Crystal & Space group & Case & Functional & Volume [Å³/atom] & lab value \\
\hline
CuPt-ordered GaAlAs₂ & - & +1.5% [11̄00] uniaxial strain & GFN1-xTB (tight binding) & 23.0 & - \\
Li1 O4 V2 & Imma & - & PBE+U & 10.5 & Li1 O4 V2 (Fd-3m): volume 10.00 Å³/atom (295 K, diffraction) \\
rutile nickelous fluoride & - & biaxially strained by +1.6% in the (001) plane & r²SCAN & 11.2 & unstrained NiF2 (P42/mnm): volume 11.11 Å³/atom (diffraction) \\
germanium-II & - & - & PET-OMAD-S (machine-learned potential) & 18.3 & Ge (Fd-3m): volume 22.63 Å³/atom (298 K, diffraction) \\
Al1 La2 O6 Ru1 & P4/mmm & - & GGA-PBEsol & 11.4 & - \\
scandium monotelluride (ScTe) & Fm3̄m & - & PET-OMat-S (machine-learned potential) & 25.6 & ScTe (P63/mmc): volume 24.71 Å³/atom (293 K, diffraction) \\
Ba2 O6 Pb1 Zr1 & P4/mmm & - & GGA-PBEsol & 15.1 & - \\
Bi1 Li2 Nb1 O6 & R3 & biaxially strained by +4.5% in the (0001) plane & optB88-vdW & 13.2 & - \\
wurtzite SiGe & - & - & Tersoff (force field) & 21.3 & - \\
Cd1 Sb4 Sn2 Zn1 & Ama2 & - & GGA-PBE & 34.5 & - \\
S1 Se1 Sn4 Te2 & Pm & - & r²SCAN & 30.5 & - \\
cubic tungstia & - & - & GGA-PBE & 14.0 & WO3 (P21/c): volume 13.22 Å³/atom (diffraction) \\
Br6 K2 Pb1 Sn1 & P4/m & P = 4 GPa & CHGNet 0.3.0 (machine-learned potential) & 32.8 & - \\
Sb & Pm-3m & at 3 GPa & LDA+SOC & 27.2 & Sb (Pm-3m) at ambient pressure: volume 31.55 Å³/atom (diffraction) \\
Si4 Ti3 W1 & Pmm2 & -0.5% [001] uniaxial strain & r²SCAN & 14.7 & - \\
rock-salt lead monoselenide & Fm3̄m & - & r2SCAN+rVV10 & 29.0 & volume 28.71 Å³/atom (diffraction) \\
As2 Ga3 Sb1 & P3m1 & - & MS2 & 24.8 & - \\
orthorhombic tridymite (silicon(IV) oxide) & C222₁ & +1% [001] uniaxial strain & Tersoff (force field) & 15.8 & unstrained SiO2 (C2221): volume 15.08 Å³/atom (diffraction) \\
dhcp metallic silver & - & starting from the P63/mmc structure & GGA-PBEsol & 16.7 & volume 18.04 Å³/atom (diffraction) \\
Nb3CN & R3m & - & PET-OMAD-S (machine-learned potential) & 12.5 & - \\
O6 Sn1 Sr1 Ti2 & Fm3̄m & - & MACE-MPA-0 (machine-learned potential) & 12.3 & - \\
hafnium silicon telluride (HfSiTe) & P4/nmm & -3% [110] uniaxial strain & PBE+D3(BJ) & 20.8 & unstrained HfSiTe (P4/nmm): volume 21.84 Å³/atom (diffraction) \\
Ca1 O2 Sr1 & R3̄m & -1.2% [0001] uniaxial strain & rigid-ion Morse (force field) & 15.1 & - \\
Hf2 Se1 Te3 & Pm & - & PW91 & 31.4 & - \\